We ran DFT (PBEsol) on L12 Cu3Al in Pm-3m (at 3 gigapascals) (remark: without LO-TO splitting) and found that its highest optical phonon frequency at Γ is 314 cm-1.
We ran r2SCAN meta-GGA on Zn2Mg2S3Te in R3m ((0001)-plane biaxial strain: +1.5%, cell clamped out of plane) (remark: without LO-TO splitting) and found that its highest optical phonon frequency at Γ is 384 cm-1.
When 2H-vanadium(IV) sulfide is calculated with BEEF-vdW (remark: without LO-TO splitting), the highest optical phonon frequency at Γ is 422 cm-1. Experiment gives VS2 (P-3m1) a highest zone-centre phonon of 390 cm⁻¹ (powder, 5 K, far-infrared absorption in a CsI pellet).
When Au6PdCd in I4/mmm is calculated with DFT (PBEsol) (remark: without LO-TO splitting), the highest optical phonon frequency at Γ is 164 cm-1.
When LaCoZn in P-6m2 (on the lattice of LaIrZn) is calculated with PET-OMat-S (machine-learned potential) (remark: without LO-TO splitting), the highest optical phonon frequency at Γ is 175 cm-1.
We ran DFT (PBEsol) on antiperovskite AgMn3N (remark: not the ground state; without LO-TO splitting) and found that its highest optical phonon frequency at Γ is 566 cm-1.
When GaPtZrLi in F-43m is calculated with DFT (PBEsol) (remark: without LO-TO splitting), the highest optical phonon frequency at Γ is 390 cm-1.
We ran DFT (PBEsol) on B2 AlPd in Pm-3m (remark: without LO-TO splitting) and found that its highest optical phonon frequency at Γ is 239 cm-1.
When Y4Se3S in Pm-3m is calculated with DFT (PBEsol) (remark: without LO-TO splitting), the highest optical phonon frequency at Γ is 241 cm-1.
We ran r2SCAN meta-GGA on MnSiO3 (manganese(II) metasilicate) in R-3 (remark: without LO-TO splitting) and found that its highest optical phonon frequency at Γ is 791 cm-1.
When Ca2MgNSb in P4/mmm is calculated with r2SCAN meta-GGA (remark: without LO-TO splitting), the highest optical phonon frequency at Γ is 443 cm-1.
We ran SevenNet-l3i5 (machine-learned potential) on Co2YSiAs in I4mm (in the YCo2SiP lattice) (remark: without LO-TO splitting) and found that its highest optical phonon frequency at Γ is 405 cm-1.
We ran DFT (PBEsol) on ZnAu5La in I-4m2 (remark: without LO-TO splitting) and found that its highest optical phonon frequency at Γ is 182 cm-1.
We ran DFT (PBEsol) on IrTi3Ta2 in R-3m (remark: without LO-TO splitting) and found that its highest optical phonon frequency at Γ is 429 cm-1.
When AlIn2Zr3 in P4/mmm is calculated with PET-OMat-S (machine-learned potential) (remark: without LO-TO splitting), the highest optical phonon frequency at Γ is 296 cm-1.
We ran DFT (PBEsol) on AgTiZr in I4mm (ε_[100] = -1%, uniaxial) (remark: without LO-TO splitting) and found that its highest optical phonon frequency at Γ is 247 cm-1.